MgO (Fm-3m) by PBE → volume 10 Å³/atom; vs experimental value: volume = 9.34 Å³/atom (diffraction)
2H-WSSe by PBE+D3(BJ) → volume 19 Å³/atom
Co3Fe2 (I4/mmm) by PBE → volume 11 Å³/atom
HfSnSe4 (Pc) by PET-MAD-S 1.6 (machine-learned potential) → volume 24 Å³/atom
SnGe3S8 (I-42m) by r²SCAN+D3(BJ)-ATM → volume 23 Å³/atom
hexagonal ZnS by PBEsol → volume 19 Å³/atom; vs experimental value: volume = 19.81 Å³/atom (diffraction)
rhombohedral Sb2Se3 by MACE-MPA-0+D3(BJ) (machine-learned potential) → volume 26 Å³/atom; vs experimental value: Sb2Se3 (Pnma): volume = 27.09 Å³/atom (diffraction)
BaFe2OS2 (Pmmn) by PBEsol → volume 20 Å³/atom